Crystal, Space group, Case, Method, Volume per atom [Å³ per atom], lab value
Ga6N5P, "Cm, #8", +3% isotropic strain within the (001) plane, GFN1-xTB (tight binding), 15.1, -
Ge9SnSi2, "Cm, #8", uniaxial strain ∥ [010]: +1.5%, PET-OMat-S (machine-learned potential), 24.4, -
Zn2HfSnO6, R3, +1.6% biaxial strain in the (11-20) plane, MACE-MPA-0 (machine-learned potential), 12.2, -
CuAu-ordered GaAlAs2, P-4m2, -, WC, 22.9, -
Mg2PbSiP4, "I-4, #82", under 10 GPa, PBEsol, 20.6, -
Mo2AlNi, Pmm2, at 8 GPa, PBE, 13.8, -
magnesium phosphide, "Pn-3m, #224", -, r²SCAN+D3(BJ), 21.1, volume = 20.75 Å³/atom (diffraction)
L12 TiPt3, -, -1.2% isotropic strain within the (001) plane, PBEsol, 14.6, unstrained TiPt3 (Pm-3m): volume = 14.80 Å³/atom (diffraction)